1. BrHIY in R3m, 2D sheet, 1 ML: HSEsol calculated minimum vertical band gap 4.372 eV
2. AsI5Pb4 in C2/m, (1 0 0) slab, 9.6 Å thick film: TASK calculated minimum vertical band gap 1.871 eV
3. BaN2Zr in P4/nmm, (1 0 0) slab, 6.2 Å thick film: HSE12s calculated minimum vertical band gap 1.781 eV; vs measured: bulk BaN2Zr (P4/nmm): smallest direct gap 1.99 eV (298 K, diffuse reflectance)
4. Ba4Br4Ge in C2/m: hybrid DFT (HSE06) calculated minimum vertical band gap 0.960 eV
5. HKSe3 in P-1, (0 0 1) slab, 6.3 Å thick film: DFT (r2SCAN) calculated minimum vertical band gap 1.696 eV
6. BaCaPb in P4/nmm, (101) surface, 13.3 Å film: hybrid DFT (HSE06) (remark: doubtful: the gap is so narrow that the bands may be crossed or inverted) calculated minimum vertical band gap 0.236 eV
7. PbSSnTe in P2_1/m, (0 1 0) slab, 8.6 Å thick film: DFT (r2SCAN) calculated minimum vertical band gap 1.411 eV
8. AsMgPSn in Cc, (0 1 0) slab, 4.2 Å thick film: hybrid DFT (HSE06) calculated minimum vertical band gap 2.156 eV
9. F6MgSn in R-3, (11-20) slab, 13.3 Å thick film: HSE12 calculated minimum vertical band gap 7.826 eV
10. Se4SnZr in Cmc2_1, 2D sheet, 1 ML: DFT (LDA) calculated minimum vertical band gap 0.958 eV
11. Se4Sr5Te in I4/m, (1 0 0) slab, 9.9 Å thick film: HSE12s+SOC calculated minimum vertical band gap 3.084 eV
12. Al2NP in Pmc2_1, (1 1 0) slab, 15.1 Å thick film: r2SCAN+D3(BJ)-ATM calculated minimum vertical band gap 1.852 eV
13. CsLaTe2 in R3m, (11-20) slab, 11.7 Å thick film: hybrid DFT (HSE06) calculated minimum vertical band gap 2.188 eV
14. Ge4Sn3 in C2/m, (1 0 0) slab, 14.1 Å thick hydrogen-passivated film: DFT (r2SCAN) calculated minimum vertical band gap 0.191 eV
15. As4GaIn4Sb in Imm2: hybrid DFT (HSE06) calculated minimum vertical band gap 0.200 eV
16. antifluorite CMg2, (1 1 0) slab, 15.3 Å thick film: HISS calculated minimum vertical band gap 1.628 eV
17. CdHg2Se5Zn2 in Imm2, (0 1 0) slab, 8.3 Å thick film: DFT (LDA) calculated minimum vertical band gap 0.854 eV
18. BaAgSb in I41md, (100) surface, 4.7 Å film: GAM calculated minimum vertical band gap 0.459 eV
19. SrAlSiH, (11-20) film, about 8 Å thick, with Br for the outermost H: hybrid DFT (HSE06) calculated minimum vertical band gap 1.421 eV
20. MoO6W in Pm: HSEsol calculated minimum vertical band gap 3.694 eV
21. Ca2GeS4 in Fddd: DFT (r2SCAN) calculated minimum vertical band gap 2.495 eV
22. HInKSb in R3m, (11-20) slab, 11.3 Å thick film: DFT (PBEsol) calculated minimum vertical band gap 1.321 eV
23. PbGe2Br6 in C2/m, sheet, 1 layer: hybrid DFT (HSE06) calculated minimum vertical band gap 3.529 eV, direction-averaged hole mass mh (harmonic mean) 1.318 m_0
24. orthorhombic AgGaS2, (0 1 0) slab, 4.0 Å thick film: hybrid DFT (HSE06) calculated minimum vertical band gap 3.556 eV; vs measured: AgGaS2 (Pna21): band gap 2.7 eV (nanostructure, 295 K, optical absorption)
25. CuScSrTe3 in P2_1/m, (0 1 0) slab, 10.5 Å thick film: HSEsol calculated minimum vertical band gap 1.319 eV
26. BaCl4Pb in P4/mmm, (1 0 1) slab, 12.2 Å thick film: DFT (PBEsol) calculated minimum vertical band gap 3.384 eV
27. PdF4 in Fdd2, (100) surface, 6.9 Å film: DFT (r2SCAN) (remark: doubtful: the gap is so narrow that the bands may be crossed or inverted) calculated minimum vertical band gap 0.115 eV
28. SnGeSe3 in P21/c: hybrid DFT (HSE06) calculated minimum vertical band gap 1.738 eV
29. HfLa2MgO6 in R-3, (11-20) slab, 8.6 Å thick film: HISS calculated minimum vertical band gap 5.692 eV
30. Cl3K2Tl in Immm, (0 0 1) slab, 6.7 Å thick film: hybrid DFT (HSE06) calculated minimum vertical band gap 4.601 eV
31. CoLaN3 in C2/m: DFT (r2SCAN) calculated minimum vertical band gap 0.698 eV
32. GaO in P4_12_12: DFT (PBEsol) calculated minimum vertical band gap 3.632 eV